DFT results

HSE06 run on Ba2CaSr (space group F-43m, cubic) (remark: doubtful: it includes the strain energy of another functional's geometry) finished: E_form = 0.02 eV per atom
r2SCAN run on TiVO4 (space group C2221) finished: E_form = -2.95 eV per atom
PET-OMAD-S (machine-learned potential) run on Ag2Al7Ca2La (space group R-3m, rhombohedral) finished: E_form = -0.35 eV per atom
PBEsol run on Ti3Nb3GeSi2 (space group P-62m) finished: E_form = -0.69 eV per atom
LDA run on AgCl6InK (space group C2, monoclinic) (remark: doubtful: it includes the strain energy of another functional's geometry) finished: E_form = -1.25 eV per atom
GAM run on MgSe2Zn (space group Pna2_1, orthorhombic) (remark: doubtful: it includes the strain energy of another functional's geometry) finished: E_form = -0.66 eV per atom
GAM run on AsBiLa4SbTe (space group P-1, triclinic) (remark: doubtful: it includes the strain energy of another functional's geometry) finished: E_form = -0.94 eV per atom
PBEsol run on Ba2MgF6 (space group I4/mmm) finished: E_form = -3.77 eV per atom
PBEsol run on CdInPSe (space group R3m) finished: E_form = -0.37 eV per atom
MACE-MPA-0 (machine-learned potential) run on Sc2PdCuAl4 (space group Amm2) finished: E_form = -0.62 eV per atom
AM05 run on strontium iodide (SrI2) (space group Pbca, orthorhombic) finished: E_form = -2.06 eV per atom; vs observed: formation enthalpy = -568 kJ/mol (orthorhombic)
r2SCAN run on AlCo4GaZr4 (space group C2/m, monoclinic) finished: E_form = -0.41 eV per atom
PBEsol run on Ag2CuSSe3Ta (space group Cm, monoclinic) finished: E_form = -0.45 eV per atom
PBEsol run on nitinol (TiNi) (space group Cmcm, orthorhombic) finished: E_form = -0.41 eV per atom; vs observed: TiNi (Pm-3m): formation enthalpy = -62.19 kJ/mol (solution calorimetry in liquid Al)
PBEsol run on SrBiCuS3 (space group Cmcm) finished: E_form = -0.95 eV per atom
AM05 run on LiMgCl2Br (space group P21/m) finished: E_form = -1.81 eV per atom
r2SCAN run on CSbTi2 (space group P6_3/mmc, hexagonal) finished: E_form = -0.81 eV per atom
rVV10 run on Se5SrY4 (space group C2/m, monoclinic) (remark: doubtful: it includes the strain energy of another functional's geometry) finished: E_form = -1.79 eV per atom
SevenNet-0 (machine-learned potential) run on Al2Fe3Ge (space group P6_3/mmc, hexagonal) finished: E_form = -0.30 eV per atom
LDA run on N2S2Sr5 (space group C2/m, monoclinic) (remark: doubtful: it includes the strain energy of another functional's geometry) finished: E_form = -1.43 eV per atom
optB88-vdW run on AuNbPt (space group Cmcm, orthorhombic) (remark: doubtful: it includes the strain energy of another functional's geometry) finished: E_form = -0.42 eV per atom
optB88-vdW run on KLiNb2O6 (space group R3, rhombohedral) finished: E_form = -2.83 eV per atom
BEEF-vdW run on As2CaO8Zr (space group C2/m, monoclinic) finished: E_form = -2.19 eV per atom
PBEsol run on Al2As5Ga3InP (space group R3, rhombohedral) finished: E_form = -0.32 eV per atom
SG4 run on δ′-dititanium nitride (remark: doubtful: it includes the strain energy of another functional's geometry) finished: E_form = -1.41 eV per atom; vs observed: Ti2N (P42/mnm): formation enthalpy = -397.4 kJ/mol (handbook value quoted as experimental)
PET-OMAD-S+D3(BJ) (machine-learned potential) run on CaP4 (space group P2_1/c, monoclinic) finished: E_form = -0.48 eV per atom
PET-OMat-S (machine-learned potential) run on CdHgTe4Zn2 (space group Cm, monoclinic) finished: E_form = -0.38 eV per atom
PBEsol run on FePt2Au (space group R-3m) finished: E_form = -0.08 eV per atom
MACE-MPA-0 (machine-learned potential) run on AlGaIn2Mg2O8 (space group Cm, monoclinic) finished: E_form = -2.30 eV per atom
HSE06 run on Ba2CaSe4Sr (space group P2/m, monoclinic) finished: E_form = -2.24 eV per atom
r2SCAN run on Sr2AgAl (space group P21/m) finished: E_form = -0.23 eV per atom
MACE-MPA-0+D3(BJ) (machine-learned potential) run on AsBe2Ge2PSb2 (space group P1, triclinic) finished: E_form = -0.03 eV per atom